Calculated properties

DFT (PBEsol) run on orthorhombic calcium iodide CaI₂(001) (space group Pnnm), film thickness 13.7 Å finished: EA = 2.51 eV
r2SCAN+D3(BJ) run on layered hexagonal AlN(11-20), film thickness 5.0 Å finished: EA = 2.64 eV; vs expt.: AlN (wurtzite, P63mc): electron affinity = 1.9 eV (298 K)
MS2 run on rock-salt CaSe (space group Fm-3m), (110) surface, 8.3 Å film finished: EA = 2.10 eV; vs expt.: CaSe (Fm-3m): electron affinity = 2.32 eV (temperature dependence of conductivity and thermionic emission)
TPSS run on monoclinic BiSbSeTe₂(010) (space group Cm), film thickness 8.5 Å finished: EA = 4.17 eV
DFT (PBE) run on ferroelectric LiTaO₃(11-20), film thickness 7.7 Å finished: EA = 3.95 eV
DFT (r2SCAN) run on trigonal Pb₃SSeTe(11-20) (space group P3m1), film thickness 8.9 Å finished: EA = 3.52 eV
rSCAN run on CsI, (001) film, about 12 Å thick, with K for the outermost Cs finished: EA = 1.90 eV
HSE06@PBE run on Zn2SSe (space group P3m1), (11-20) surface, 9.6 Å film finished: EA = 3.12 eV
vdW-DF-C09 run on r-BN, two-dimensional (2D) nanosheet, 1 monolayer finished: EA = 1.49 eV; vs expt.: BN (cubic, F-43m): electron affinity = -0.3 eV
HSE06@PBE run on rhombohedral YSbI₆ (space group R3), two-dimensional (2D) nanosheet, 2 ML finished: EA = 3.21 eV
DFT (PBE) run on trigonal In₃P₂As(11-20) (space group P3m1), film thickness 8.5 Å finished: EA = 4.05 eV
r2SCAN+D4 run on rhombohedral ordered AlSe₀.₅S₀.₅ (space group R3m), two-dimensional (2D) nanosheet, 3 ML finished: EA = 4.07 eV
PBE0@PBE run on corundum-type Ga₂O₃(0001), film thickness 6.8 Å finished: EA = 3.54 eV; vs expt.: Ga2O3 (C2/m): electron affinity = 4 eV (approximate)
DFT (PBEsol) run on As₄P₃I₃, two-dimensional (2D) nanosheet (remark: doubtful) finished: EA = 4.79 eV
hybrid DFT (HSE06) run on cubic BAs(110), film thickness 15.3 Å finished: EA = 4.47 eV
DFT-LDA run on tetragonal Ge₅Si(100) (space group I-4m2), slab thickness 8.1 Å, H-passivated finished: EA = 3.73 eV
DFT (r2SCAN) run on CaTe, (110) film, about 9 Å thick, with Cd for the outermost Ca finished: EA = 5.17 eV
r2SCAN+D4 run on 6H-CdI2 (space group P3m1), sheet, 2 layers finished: EA = 3.83 eV
PBE+D3(BJ) run on orthorhombic GaTeCl (space group Pnnm), two-dimensional (2D) nanosheet, 1 monolayer finished: EA = 4.24 eV
HSE06@PBE run on m-Li₂ZrO₃(010), film thickness 13.6 Å finished: EA = 1.81 eV
DFT (PBE) run on tetragonal Ga₂AlPAs₂(100) (space group I-4m2), film thickness 7.9 Å finished: EA = 4.12 eV
DFT-LDA run on orthorhombic LaSO(110) (space group Cmce), film thickness 5.4 Å finished: EA = 2.07 eV
DFT (r2SCAN) run on rhombohedral CaCN₂(11-20) (space group R-3m), film thickness 7.4 Å finished: EA = 1.29 eV
SCAN run on ZrSiC2 (space group R3m), (11-20) surface, 9.9 Å film finished: EA = 2.69 eV